When ScZrRu2 [I4/mmm] is calculated with r2SCAN meta-GGA, the volume is 16.8 Å³/atom. Experiment gives PtS2 (P-3m1) a band gap of 0.95 eV (layer-type structure). When platinum disulfide [R-3m] is calculated with HSE06+D3(BJ), the calculated band gap is 1.18 eV. We ran DFT (PBEsol) on KNaZn2Sb2 [P-3m1] (remark: doubtful) and found that its static dielectric constant is 19.8. When 4H-gallium selenide (+1% uniaxial strain along [11-20]) is calculated with CHGNet 0.3.0+D3(BJ) (machine-learned potential), the energy relative to the unstrained cell is 0.179 meV/atom and the uniaxial stress, positive in tension is 0.391 GPa. When SnGeSc2S5 [R3m] is calculated with r2SCAN+rVV10 (remark: without LO-TO splitting), the highest zone-center phonon frequency is 371 cm-1. When unstrained TiO2 (anatase, I41/amd) is measured, the smallest direct gap is 3.98 eV (experiment quoted from earlier work). We ran DD-RSH-CAM on anatase titanium dioxide [I4_1/amd] (+1.5% uniaxial strain along [110], other dimensions held) and found that its calculated smallest direct gap is 4.779 eV. We ran TASK on Ca2HfZrSbP3 [Pm] (-1% biaxial strain in the (001) plane) and found that its calculated band gap is 0.00 eV. When MgHgZn2Se4 [P3m1] is calculated with GLLB-SC, the mean electron effective mass is 0.11 m_e. When KNaHfF6 [P312] is calculated with DFT (PBEsol), the elastic constant C33 is 21.71 GPa, the elastic constant C44 is 11.65 GPa, the Poisson's ratio (Hill average) is 0.291, the longitudinal speed of sound in a polycrystal is 3.090 km/s, the transverse speed of sound in a polycrystal is 1.677 km/s and the elastic Debye temperature is 213.7 K. When CdZn2Se3 [Imm2] is calculated with r2SCAN meta-GGA, the lowest optical phonon at the zone centre (negative if imaginary) is 51.23 cm⁻¹, the mean lattice thermal conductivity at 300 K is 7.756 W/(m K) and the mean lattice thermal conductivity at 300 K with a single isotope of each element is 7.976 W/(m K). We ran DFT (PBEsol) on TiIr2Al [Fm-3m] (on the lattice of TiCo2Al) (remark: without LO-TO splitting) and found that its highest zone-center phonon frequency is 421 cm-1. We ran DD-PBE0 on Ra2SeF2 [I4/mmm] and found that its calculated smallest direct gap is 4.411 eV. When SnGeO2 [P4/nmm] (+2% uniaxial strain along [100]) is calculated with rev-vdW-DF2, the lowest optical phonon at the zone centre (negative if imaginary) is -37.70 cm⁻¹. We ran r2SCAN+D3(BJ)-ATM on Cd2Si2P3As [C2] (remark: doubtful: it includes the strain energy of another functional's geometry) and found that its formation energy is -0.26 eV/atom. We ran PET-OMAD-S (machine-learned potential) on BaPdCuGa [R3m] (+3% biaxial strain in the (0001) plane, other dimensions held) and found that its energy relative to the unstrained cell is 18.40 meV/atom and its mean in-plane stress, positive in tension is 4.171 GPa. When Mg3Hg2Te5 [R3m] (at 2 GPa) is calculated with HSE06 hybrid DFT (remark: without LO-TO splitting), the highest zone-center phonon frequency is 287 cm-1. We ran DFT (PBEsol) on Mo3In [Pm-3n] and found that its lowest optical phonon at the zone centre (negative if imaginary) is 98.11 cm⁻¹. We ran DFT (PBEsol) on MgYIr2Ge2 [P-3m1] (remark: without LO-TO splitting) and found that its highest zone-center phonon frequency is 345 cm-1. When CsZnAs [P-6m2] is calculated with r2SCAN meta-GGA, the mean electron effective mass is 0.09 m_e. We ran DFT (PBEsol) on InGa3PBi3 [P3m1] (remark: without LO-TO splitting) and found that its highest zone-center phonon frequency is 295 cm-1. When CuAuSn8 [C222] is calculated with DFT (PBEsol), the formation energy is -0.07 eV/atom. We ran LAK on Sn3SiO8 [R-3] and found that its hole mass (harmonic mean over directions) is 2.201 m_e. We ran PET-OMat-S (machine-learned potential) on Ag2AuIn [P4/mmm] (remark: without LO-TO splitting) and found that its highest zone-center phonon frequency is 135 cm-1. We ran DFT (PBEsol) on RbSrBiBr6 [P312] and found that its bulk modulus is 10 GPa. We ran r2SCAN meta-GGA on Cd3Zn3S2Te4 [P3m1] and found that its mean electron effective mass is 0.13 m_e. We ran r2SCAN meta-GGA on M'-lutetium tantalate [P2/c] (remark: without LO-TO splitting) and found that its highest zone-center phonon frequency is 822 cm-1. We ran DFT-LDA on Mg3ZrCu4 [Im-3m] and found that its density of states within about 0.2 eV of the Fermi level is 0.855 states/eV per atom. When GaAlP2 [P-4m2] (-2.4% biaxial strain in the (110) plane, other dimensions held) is calculated with PET-OMat-S (machine-learned potential), the energy relative to the unstrained cell is 14.22 meV/atom and the mean in-plane stress, positive in tension is -4.774 GPa. When Sn2SSeTe2 [P3m1] (+1% biaxial strain in the (0001) plane) is calculated with DFT-LDA, the density of states within about 0.2 eV of the Fermi level is 0.316 states/eV per atom. When K2ZnCdSTe2 [Cm] is calculated with r2SCAN meta-GGA, the lattice constant a is 14.30 Å, the lattice constant b is 4.439 Å, the lattice constant c is 8.236 Å, the density is 4.066 g/cm³, the mean distance to the nearest neighbour is 2.696 Å and the β of the conventional cell is 122.0 °. We ran HSE06 hybrid DFT on Lu4N2O3 [C2/m] (on the lattice of La4N2O3) and found that its calculated band gap is 2.48 eV. We ran DFT (PBEsol) on Ti2RuAl [Immm] and found that its volume is 14.9 Å³/atom.